Crystal; Symmetry; System; Theory; Remark; Result; observed
ReV2TaS8; No. 10; on the lattice of TaW2ReS8; DFT-LDA; -; density of states within about 0.4 eV of the Fermi level 0.592 states/eV per atom; -
GaInY2O6; No. 187; -; DFT (PBEsol); -; "density 5.782 g/cm³; mean distance to the nearest neighbour 2.058 Å; lattice constant a 3.588 Å; lattice constant c 11.80 Å; mean distance from the Y site to its 6 nearest neighbours 2.284 Å"; -
Heusler Co2FeGe; -; -; DFT (PBE); doubtful; "density of states within about 0.2 eV of the Fermi level 0.771 states/eV per atom; spin polarisation near the Fermi level -51.76 %"; -
GeSe2; No. 164; -; optB88-vdW; -; "density of states within about 0.2 eV of the Fermi level 0.324 states/eV per atom; mean Fermi velocity 2.998 10⁵ m/s; shear modulus (Hill average) 14.48 GPa; Young's modulus (Hill average) 37.65 GPa; elastic constant C11 90.82 GPa; elastic constant C12 31.41 GPa"; GeSe2 (amorphous): shear modulus = 10 GPa, Young's modulus = 27.5 GPa
Ni2HfSi2; No. 139; -; DFT (PBE); -; density of states within about 0.2 eV of the Fermi level 0.518 states/eV per atom; -
B11 CuTi; -; -; DFT (PBE); -; volume 14 Å³ per atom; volume = 14.22 Å³/atom (diffraction)
Mn3CoFe3; No. 8; -0.5% biaxial strain in the (100) plane; DFT (PBEsol); doubtful; "density of states within about 0.2 eV of the Fermi level 1.531 states/eV per atom; energy relative to the unstrained cell 0.776 meV/atom; mean in-plane stress, positive in tension -2.508 GPa"; -
Au3RbO2; No. 164; -; DFT (PBE); -; lowest optical phonon at the zone centre (negative if imaginary) 19.41 cm⁻¹; -
SiGe; No. 156; -; PET-MAD-S 1.6 (machine-learned potential); -; "shear modulus (Hill average) 47.36 GPa; Young's modulus (Hill average) 118.0 GPa; elastic constant C11 147.8 GPa; elastic constant C12 47.01 GPa; elastic constant C13 37.84 GPa; elastic constant C33 155.2 GPa"; -
monoclinic Cr3Se4; C2/m; +2% uniaxial strain along [010], other dimensions held; DFT (PBE); -; "density of states within about 0.2 eV of the Fermi level 0.321 states/eV per atom; spin polarisation near the Fermi level 91.71 %; largest spin moment on one atom 3.402 μB; energy relative to the unstrained cell 2.654 meV/atom; uniaxial stress, positive in tension 2.221 GPa"; unstrained Cr3Se4 (C2/m): ordered moment = 3 μB (for Cr, 4.2 K, Cr II site)
Hg3Cd3Mg2Te8; No. 16; -; r2SCAN meta-GGA; -; hole mass (harmonic mean over directions) 0.193 m_e; -
HgCdO2; No. 156; on the lattice of MgHgO2; DFT (PBEsol); -; calculated band gap 0.0 eV; -
CuAu-ordered GaInP2; No. 115; -; HSE06@PBE; -; calculated band gap 1.5 eV; Ga0.5In0.5P (alloy, F-43m): band gap = 1.98 eV
CsO3Cl; R3m; -0.75% biaxial strain in the (11-20) plane; DFT (PBE); -; "energy relative to the unstrained cell 0.372 meV/atom; mean in-plane stress, positive in tension -0.161 GPa"; -
ZrTa4C5; C2/m; +2.4% biaxial strain in the (001) plane, other dimensions held; PET-OMat-S (machine-learned potential); -; "energy relative to the unstrained cell 27.76 meV/atom; mean in-plane stress, positive in tension 15.19 GPa"; -
CdCu3S4; P3m1; -; SevenNet-0 (machine-learned potential); without LO-TO splitting; highest zone-center phonon 294 cm⁻¹; -
TaNbN2; Pmm2; -; DFT (PBEsol); -; elastic Debye temperature 680.8 K; -
δ2-MoN; -; -; PBE+D3(BJ); -; "lattice constant a 2.831 Å; lattice constant c 5.652 Å; density 9.310 g/cm³; mean distance to the nearest neighbour 2.160 Å; shortest distance from Mo to another atom 2.160 Å"; MoN (hexagonal): density = 9.2 g/cm³ (298 K)
ilmenite-type MgSnO3; R-3; -1.5% biaxial strain in the (0001) plane; DFT (PBEsol); doubtful; hole mass (harmonic mean over directions) 1.727 m_e; -
Cr4CoMnO8; No. 216; -; PBE+U; -; magnetic moment 0.3 μB per atom; -
MoHfN2; No. 187; +1.5% biaxial strain in the (0001) plane; DFT (PBEsol); -; volume 11 Å³ per atom; -
CuK2As; No. 63; at 4.5 GPa; DFT (PBE); -; "longest distance from Cu to its first shell of neighbours 2.325 Å; change in volume -14.23 %"; -
Al2BN3; No. 186; at 8 GPa; GLLB-SC; -; calculated band gap 7.1 eV; -
GaAlNAs; No. 6; -; DFT (PBEsol); -; density of states within about 0.4 eV of the Fermi level 0.110 states/eV per atom; -